First-principles data

Formula  Space group  Case  Functional  Computed minimum direct band gap [eV]  measured
Bi2Te3-type In2Te3  R-3m  (11-20) surface, 4.3 Å film  DFT-PBE  1.204  bulk In2Te3 (F-43m): smallest direct gap = 1.14 eV (298 K)
BaNCSCl  P21/m  (010) surface, film thickness 9.1 Å  HSE06@PBE  5.270  -
In2GaAlP4  P3m1  (11-20) surface, film thickness 6.1 Å  HSE06@PBE  1.863  -
MoSeTe  R3m  sheet, layer count 1  HSE06@PBE  1.976  -
Cs2CdF4  I4/mmm  -  DFT-HSE06  6.741  -
ZnCl2  R-3m  sheet, 4-layer-thick film  HSE06@PBE  5.754  -
AlBN2  R3m  (11-20) surface, 4.3 Å film  HSE06@PBE  2.433  -
1T-HfSe2  P-3m1  sheet, 1 layer  GLLB-SC  2.250  bulk HfSe2 (1T, P-3m1): smallest direct gap = 2.02 eV (reflectivity)
rutile HfO2  -  -  HSE06@PBE  5.675  HfO2 (phase not stated): smallest direct gap = 5.9 eV
MgSiN2  P3m1  (11-20) surface, film thickness 6.2 Å  HSE06@PBE  3.127  MgSiN2 (Pna21): smallest direct gap = 6.35 eV (film, optical transmittance)
HfSSe  P3m1  sheet, 2-layer-thick film  DFT (LDA)  1.310  -
SnGeBi4Te8  C2/m  sheet, layer count 1  vdW-DF-C09  1.043  -
BaHgO2  R-3m  -  PBE0@PBE  4.994  -
HfSiC2  R3m  (11-20) surface, film thickness 6.6 Å  HSE06@PBE  1.708  -
TaNbO5  P21/m  -  DFT-r2SCAN  3.365  -
GeBiSbSe4  R3m  -  r2SCAN+rVV10  0.374  -
InAlO3  R3c  (11-20) surface, film thickness 10.4 Å  DFT-r2SCAN  2.443  -
SnGeO4  Cmmm  (010) surface, film thickness 9.8 Å  HSE06@PBE  2.508  -
akimotoite (MgSiO3)  -  (11-20) surface, film thickness 4.7 Å  HSE06@PBE  5.759  bulk MgSiO3 (enstatite, Pbca): band gap = 8.8 eV (300 K, normal-incidence specular reflectance)
MgZn3O4  Cm  -  HSE06@PBE  3.128  MgZn3O4 (alloy, P63mc): band gap = 3.83 eV (film, optical absorption)
SnSiO4  I-4  (100) surface, film thickness 10.5 Å  HSE06@PBE  4.338  -
In3AlP4  P3m1  (11-20) surface, 8.1 Å film  HSE06@PBE  2.446  In3AlP4 (alloy, P63mc): band gap = 2.05 eV (nanostructure, 300 K, cathodoluminescence)
hexagonal La2O3  -  (0001) surface, film thickness 12.1 Å  HSE06@PBE  5.771  La2O3 (C-form, Ia-3): optical gap = 5.6 eV (film, onset of strong absorption, UV absorption edge)
β-InSe  P63/mmc  sheet, layer count 1  PBE+D3(BJ)  1.702  bulk InSe (P63/mmc): band gap = 1.27 eV (300 K, optical absorption)